We ran rev-vdW-DF2 on Mg2Al2Se4S (P-3m1) and found that its formation energy per atom is -1.10 eV atom⁻¹.
We ran r2SCAN+rVV10 on Ra2SrCl6 (Immm) and found that its formation energy per atom is -2.93 eV atom⁻¹.
When LaRhH5 (Immm) is calculated with r2SCAN+rVV10, the formation energy per atom is -0.58 eV atom⁻¹.
When K2Au2SbTe (P-6m2) is calculated with r2SCAN+rVV10, the formation energy per atom is -0.57 eV atom⁻¹.
When PrZrO2N (P21/c) is calculated with r2SCAN meta-GGA, the formation energy per atom is -2.97 eV atom⁻¹.
When KAg4Sb2 (R-3m) is calculated with r2SCAN meta-GGA, the formation energy per atom is -0.18 eV atom⁻¹.
We ran optB86b-vdW on NbReSe4 (Pmma) and found that its formation energy per atom is -0.68 eV atom⁻¹.
When Na5PbSb (R3m) is calculated with r2SCAN meta-GGA, the formation energy per atom is -0.32 eV atom⁻¹.
When Rh2HgBi3 (Fmm2) is calculated with GGA-PBE, the formation energy per atom is -0.07 eV atom⁻¹.
When SiH2 (C2/m) is calculated with r2SCAN+rVV10, the formation energy per atom is 0.03 eV atom⁻¹.
In experiments on BaWO4 (I41/a), the formation enthalpy is -1703 kJ/mol, or -2.942 eV/atom (298 K). We ran r2SCAN meta-GGA on BaWO4 (I41/amd) and found that its formation energy per atom is -2.83 eV atom⁻¹.
We ran r2SCAN meta-GGA on CaAlSn (P3m1) and found that its formation energy per atom is -0.41 eV atom⁻¹.
We ran rev-vdW-DF2 on TaSiAs (P4/nmm) and found that its formation energy per atom is -0.51 eV atom⁻¹.
When LiMg3InAl (P4mm) is calculated with r2SCAN meta-GGA, the formation energy per atom is -0.07 eV atom⁻¹.
When NbReO6 (I4) is calculated with r2SCAN+rVV10, the formation energy per atom is -2.19 eV atom⁻¹.
We ran r2SCAN+rVV10 on Ba2CaBr6 (P-62m) and found that its formation energy per atom is -2.45 eV atom⁻¹.
We ran r2SCAN meta-GGA on La6TeO12 (R-3) and found that its formation energy per atom is -3.27 eV atom⁻¹.
We ran r2SCAN+rVV10 on CaGeP2S6 (P21) and found that its formation energy per atom is -0.76 eV atom⁻¹.
When MoRuZn (I4mm) is calculated with r2SCAN meta-GGA, the formation energy per atom is -0.03 eV atom⁻¹.
We ran r2SCAN+rVV10 on Sr5Ag6Te2 (R-3m) and found that its formation energy per atom is -0.77 eV atom⁻¹.
We ran GGA-PBE on B2 CuBe and found that its formation energy per atom is -0.10 eV atom⁻¹.
When Tl2PbS2 (R-3m) is calculated with optB86b-vdW, the formation energy per atom is -0.46 eV atom⁻¹.
We ran r2SCAN meta-GGA on LiScB2C2 (Imm2) and found that its formation energy per atom is -0.50 eV atom⁻¹.
Experiment gives CdSe (P63mc) a formation enthalpy of -32.6 kcal/mol (300 K). When B1 CdSe is calculated with r2SCAN+rVV10, the formation energy per atom is -0.67 eV atom⁻¹.
In experiments on K2O (Fm-3m), the formation enthalpy is -363.3 kJ/mol (298 K, Kubaschewski thermochemical tables). When K2O (Pnma) is calculated with HSE06+D3, the formation energy per atom is -1.17 eV atom⁻¹.
When PbIBr (Pnma) is calculated with r2SCAN+rVV10, the formation energy per atom is -0.89 eV atom⁻¹.
We ran r2SCAN meta-GGA on LuZrTc4 (P63mc) and found that its formation energy per atom is -0.32 eV atom⁻¹.
When TiVBe2Si2 (P-3m1) is calculated with r2SCAN meta-GGA, the formation energy per atom is -0.39 eV atom⁻¹.
When CaZnAl (Imma) is calculated with r2SCAN meta-GGA, the formation energy per atom is -0.33 eV atom⁻¹.
When BaB2O3F2 (P31m) is calculated with r2SCAN meta-GGA, the formation energy per atom is -3.19 eV atom⁻¹.
We ran r2SCAN meta-GGA on DyCuS2 (R-3m) and found that its formation energy per atom is -1.52 eV atom⁻¹.
When LiAlSn2Sb4 (I-4) is calculated with r2SCAN+rVV10, the formation energy per atom is -0.15 eV atom⁻¹.